First-principles data

Formula & Space group & Case & Theory & Volume [Å^3/atom] & measured \\
\hline
Heusler HfCu$_2$Al & Fm$\bar{3}$m & - & PET-OMAD-S (machine-learned potential) & 14.5 & - \\
B3 BeSe & - & 4 GPa & GFN1-xTB (tight binding) & 16.3 & - \\
AuCuIn & F-43m & - & DFT-PBE & 21.0 & - \\
cubic CsIn & Fd$\bar{3}$m & - & DFT-r2SCAN & 39.8 & - \\
rock-salt HfN & Fm-3m & +1.6% uniaxial strain along [110] & DFT-r2SCAN & 11.7 & unstrained HfN (Fm-3m): volume = 11.53 Å³/atom (diffraction) \\
NaCl-type KBr & - & - & DFT-PBEsol & 35.2 & volume = 35.69 Å³/atom (diffraction) \\
HfTi2C3 & P-3m1 & - & DFT-r2SCAN & 10.9 & - \\
TaAg3 & Pm-3m & - & DFT-PBEsol & 17.2 & - \\